Simulation summary

compound & symmetry & case & theory & calculated band gap [eV] & observed \\
\hline
Hf2CrN3 & Immm & -1.5% biaxial strain in the (001) plane & AM05 & 0.00 & - \\
ordered ZnSe0.5Te0.5 & No. 115 & - & PBEsol+D3 & 1.02 & ZnSe0.5Te0.5 (alloy, F-43m): band gap 2.12 eV \\
SnB2TiS6 & No. 148 & under biaxial strain of +1% in the (0001) plane & HSEsol & 0.82 & - \\
LuScSi2O7 & No. 5 & - & GGA-PBEsol & 4.74 & - \\
Pt2CuZn & Fm-3m & - & HSE & 0.00 & - \\
LaBiO2Se & I4mm & on the lattice of LaBiO2Te & HSE & 1.69 & - \\
AgBiOTe & No. 129 & under +0.75% shear between [001] and [110] & HSE & 0.58 & - \\
PbHfO3 & No. 160 & at a pressure of 10 GPa & HSE & 4.01 & PbHfO3 (perovskite, Pbam) at ambient pressure: band gap 3.4 eV (optical measurement) \\
ordered W0.5Mo0.5Te0.75S0.75Se0.5 & No. 6 & - & optB88-vdW & 0.76 & - \\
Ti3Ni3GeSi2 & No. 189 & same cell size and shape as Ti3Pd3GeSi2 & optB86b-vdW & 0.00 & - \\
ZrMnCoSi & F-43m & - & HISS & 1.86 & - \\
HfNb2Si2C5 & No. 160 & - & GGA-PBEsol & 0.00 & - \\
ordered Cd0.6Hg0.4Se0.4Te0.6 & No. 160 & - & HISS & 0.79 & - \\
ScCo2Hf & No. 225 & - & HSE & 0.00 & - \\
Ca2Pt3Sb & No. 166 & - & HSE & 0.00 & - \\
BaAlGaSe4 & Ama2 & - & DD-RSH-CAM & 3.98 & - \\